Calculated properties

Nb3TeI7 [P3m1], +1.6% uniaxial strain along [11-20], other dimensions held; r2SCAN+D3(BJ) (remark: doubtful); harmonic mean of the directional hole effective masses: 2.074 mₑ
As4Fe2MoTi [Pm], lattice fixed to that of CrMoFe2As4; HSE06; density of electronic states g(E) within roughly 0.2 eV on either side of the Fermi level: 0.174 states/eV per atom; electron spin polarization in an energy window around EF: 22.90 %; maximum site-projected spin moment: 3.163 μB
Ag7Al [Fmmm], +1.5% [010]/[100] shear strain; SG4; density of electronic states g(E) within roughly 0.2 eV on either side of the Fermi level: 0.288 states/eV per atom
Ga2SSe3Tl2 [Fmm2]; LDA; theoretical lowest direct bandgap: 0.412 eV
Al2CuNi3 [P3m1]; MACE-MPA-0 (machine-learned potential); compression modulus: 143 GPa
AlCNbTi [P-3m1]; r2SCAN; density of electronic states g(E) within roughly 0.2 eV on either side of the Fermi level: 0.288 states/eV per atom
AuCa2Pt [Amm2], +2.4% strain along [100], no Poisson relaxation; PBEsol (remark: without LO-TO splitting); highest phonon wavenumber at q = 0 (without LO–TO splitting): 203 cm⁻¹
AgAuPt6 [P4/mmm]; PET-OMat-S (machine-learned potential); mean atomic volume: 16 A^3/atom
KTaO2 [P63/mmc]; SevenNet-0+D3(BJ) (machine-learned potential); mean atomic volume: 13 A^3/atom
Cl4Cu2Mg [Aem2], pressure: 1.5 GPa; r2SCAN; mean atomic volume: 21 A^3/atom
Au4CaIn2 [I4/mmm]; WC (remark: doubtful: it includes the strain energy of another functional's geometry); formation energy per atom: -0.4 eV atom⁻¹
Cu2KNaSeTe [P-3m1], +1.8% [11-20]/[1-100] shear strain; PBEsol; elastic strain energy: 0.565 meV/atom; τ: 0.500 GPa
α-O2Pb [Pbcn], +1.6% [001] uniaxial strain; PBEsol; mean atomic volume: 14 A^3/atom [experiment: unstrained O2Pb (Pbcn): volume = 13.49 Å³/atom (diffraction)]
cubic Br6K2Te; evGW@r2SCAN; theoretical lowest direct bandgap: 4.113 eV
Co2IrNb [Amm2], -1% [010] uniaxial strain; r2SCAN; mean atomic volume: 13 A^3/atom
PdAgBr6 [C2/m], +1% biaxial strain in the (001) plane; rev-vdW-DF2; mean atomic volume: 29 A^3/atom